Calculated properties

Compound  Space group  System  Method  Remark  Result  observed
CdSb2Sn  R3m  -  PBEsol  -  mean density of states in a window of roughly ±0.2 eV centred on EF 0.216 states/eV per atom; ⟨vF⟩ 4.681 10⁵ m/s  -
B3CCr3V  Amm2  -  LDA  -  mean density of states in a window of roughly ±0.2 eV centred on EF 0.656 states/eV per atom  -
Ag2CuSn  Pmmn  (100)-oriented surface, 7.1 Å thick film  PBE  -  mean density of states in a window of roughly ±0.2 eV centred on EF 0.331 states/eV per atom  -
MnP-type NiSi  -  (100)-oriented surface, 5.0 Å thick film  LDA  -  mean density of states in a window of roughly ±0.2 eV centred on EF 0.704 states/eV per atom  -
FeLaSi  P4/nmm  (100)-oriented surface, 4.0 Å thick film  r2SCAN  doubtful  mean density of states in a window of roughly ±0.2 eV centred on EF 1.216 states/eV per atom  -
NbW2  I4/mmm  (001)-oriented surface, 9.7 Å thick film  PBE  -  mean density of states in a window of roughly ±0.2 eV centred on EF 1.605 states/eV per atom  -
B1 MnO  -  (110)-oriented surface, 4.7 Å thick film  PBE  not the ground state  mean density of states in a window of roughly ±0.2 eV centred on EF 0.600 states/eV per atom; spin polarization P close to the Fermi level 44.75 %; highest spin magnetic moment among all atomic sites 4.298 μB  -
Pb2CGe  R3m  (11-20) surface, 8.2 Å film  LDA  doubtful  mean density of states in a window of roughly ±0.2 eV centred on EF 0.453 states/eV per atom  -
Ca3Cl2Cu2O4  I4/mmm  (101)-oriented surface, 11.4 Å thick film  LDA  -  mean density of states in a window of roughly ±0.2 eV centred on EF 0.228 states/eV per atom  -
TaRu2Al  P4/mmm  (110) surface, 8.8 Å film  r2SCAN  -  mean density of states in a window of roughly ±0.2 eV centred on EF 0.540 states/eV per atom  -
CNNbTa  Pmm2  -  LDA  -  mean density of states in a window of roughly ±0.2 eV centred on EF 0.383 states/eV per atom  -
TaS2  R-3m  -  LDA  -  mean density of states in a window of roughly ±0.2 eV centred on EF 0.535 states/eV per atom  -
fcc Cu  -  (001)-oriented surface, 9.1 Å thick film  PBEsol+D3(BJ)  -  mean density of states in a window of roughly ±0.2 eV centred on EF 0.264 states/eV per atom  -
alpha-ThSi2-type Si2Sr  -  (110)-oriented surface, 7.9 Å thick film  r2SCAN  -  mean density of states in a window of roughly ±0.2 eV centred on EF 0.462 states/eV per atom  -
Ge2IrNi  P21/m  (010)-oriented surface, 3.6 Å thick film  PW91  -  mean density of states in a window of roughly ±0.2 eV centred on EF 0.661 states/eV per atom  -
MoPt2-type Pt2V  Immm  -  PBE  -  mean density of states in a window of roughly ±0.2 eV centred on EF 0.677 states/eV per atom; ⟨vF⟩ 4.678 10⁵ m/s  -
lithium-intercalated graphite (C6Li)  -  (10-10)-oriented surface, 7.5 Å thick film  PBE+D3  -  mean density of states in a window of roughly ±0.2 eV centred on EF 0.306 states/eV per atom  -
C2SiTa  R3m  (11-20)-oriented surface, 8.0 Å thick film  PBE  -  mean density of states in a window of roughly ±0.2 eV centred on EF 0.243 states/eV per atom  -
In  -  (111) film, about 10 Å thick  PBE  doubtful  mean density of states in a window of roughly ±0.2 eV centred on EF 0.379 states/eV per atom  -
Al2Ba3Si2  Immm  (100)-oriented surface, 8.5 Å thick film  PBE  -  mean density of states in a window of roughly ±0.2 eV centred on EF 0.815 states/eV per atom  -
AgAuPd2Sn2  P-3m1  (10-10)-oriented surface, 12.1 Å thick film  r2SCAN  doubtful: the cells may differ in a second way, such as a distortion that only some of them made, so their differences needn't come from the stated change  mean density of states in a window of roughly ±0.2 eV centred on EF 0.377 states/eV per atom  -
B2 CoHf  -  (110)-oriented surface, 8.8 Å thick film  rev-vdW-DF2  not the ground state  mean density of states in a window of roughly ±0.2 eV centred on EF 0.691 states/eV per atom; highest spin magnetic moment among all atomic sites 0.000 μB  -
AsMo2P  Pmn21  (100)-oriented surface, 8.2 Å thick film  PBEsol  -  mean density of states in a window of roughly ±0.2 eV centred on EF 0.775 states/eV per atom  -
beta-Ge2Mo  I4/mmm  (110)-oriented surface, 11.8 Å thick film  PBE  -  mean density of states in a window of roughly ±0.2 eV centred on EF 0.687 states/eV per atom  -
FeNi2Pd2Pt  C2  (100)-oriented surface, 8.7 Å thick film  PBEsol  -  mean density of states in a window of roughly ±0.2 eV centred on EF 1.145 states/eV per atom; spin polarization P close to the Fermi level -60.87 %; highest spin magnetic moment among all atomic sites 3.129 μB  -
PtAgCuZn  Pmm2  (110) surface, 11.2 Å film  PBEsol  -  mean density of states in a window of roughly ±0.2 eV centred on EF 0.382 states/eV per atom  -
AuNi  R-3m  (10-10)-oriented surface, 6.5 Å thick film  PBE  -  mean density of states in a window of roughly ±0.2 eV centred on EF 1.500 states/eV per atom; spin polarization P close to the Fermi level -72.23 %; highest spin magnetic moment among all atomic sites 0.714 μB  -
SSe3Ta2  Pm  -  LDA  -  mean density of states in a window of roughly ±0.2 eV centred on EF 0.721 states/eV per atom  -
GaMn  P213  (001)-oriented surface, 7.1 Å thick film  PBEsol  -  mean density of states in a window of roughly ±0.2 eV centred on EF 0.722 states/eV per atom; spin polarization P close to the Fermi level -43.18 %; highest spin magnetic moment among all atomic sites 3.182 μB  -
NbO4Ti  Imm2  (100)-oriented surface, 3.9 Å thick film  r2SCAN  doubtful: the average over energy may be far from the value at the Fermi level itself, and can even change the other way  mean density of states in a window of roughly ±0.2 eV centred on EF 0.922 states/eV per atom  -
ZrSi2  Fddd  -  rev-vdW-DF2  -  mean density of states in a window of roughly ±0.2 eV centred on EF 0.345 states/eV per atom  -
NiPt  P-6m2  -  AM05  -  mean density of states in a window of roughly ±0.2 eV centred on EF 1.742 states/eV per atom; spin polarization P close to the Fermi level -74.78 %; highest spin magnetic moment among all atomic sites 0.797 μB  Ni0.5Pt0.5 (alloy, Fm-3m): ordered moment = 0.28 μB (for Ni, magnetic diffuse neutron scattering)